Calculations on cubic magnesium peroxide ((110) biaxial strain, ε = -0.5%) with PET-MAD-S 1.6 (machine-learned potential) yield a volume of 9.4 Å³/atom. Calculations on Ge3Sn [P2_1/m] ((001) biaxial strain, ε = +1.6%) with LDA yield a volume of 25.1 Å³/atom. With EAM (force field), we obtain for TiAgAl2 [P4/mmm] (remark: doubtful: it relaxed to a cell whose proportions differ from the given one's by over 8%) a volume of 17.3 Å³/atom. Calculations on AgAuMg6 [P4/mmm] with EAM (force field) yield a volume of 20.8 Å³/atom. With PBEsol, we obtain for K2WBr3I3 [R3m] a volume of 34.3 Å³/atom. In the lab, unstrained TaCo3 (R-3m) shows a volume of 12.21 Å³/atom (diffraction). Calculations on TaCo3 [R-3m] (+2.4% biaxial strain in the (0001) plane) with EAM (force field) yield a volume of 12.6 Å³/atom. Calculations on CdZnO2 [P3m1] with PET-OMAD-S (machine-learned potential) yield a volume of 13.8 Å³/atom. With r2SCAN, we obtain for B20 cobalt monosilicide a volume of 10.5 Å³/atom.